DFT results

## monoclinic GaTe (C2/m)
PBE+D3 results
maximum phonon frequency at Γ with the non-analytical term correction: 277 cm-1

## theta-Fe4Al13 (C2/m)
BLYP results
ΔHf: -0.4 eV atom⁻¹

## Th3N4 (R-3m)
HSE06, corrected for spin-orbit coupling results
ΔHf: -1.7 eV atom⁻¹
experiment: formation enthalpy = -1300 kJ/mol (298 K)

## B2 ZrCo (Pm-3m)
PBE results
ΔHf: -0.3 eV atom⁻¹
experiment: formation enthalpy = -71.6 kJ/mol, or -0.371 eV/atom (298 K, direct synthesis calorimetry)